Computed values

Experimentally, unstrained IrTaGe (cubic half-Heusler (LiAlSi-type), F-43m) has a band gap of 1.64 eV (ceramic, 300 K, UV-vis diffuse reflectance). HSE06 predicts that half-Heusler IrTaGe (+2% biaxial strain in the (110) plane, other dimensions held) has a calculated Eg of 1.60 eV.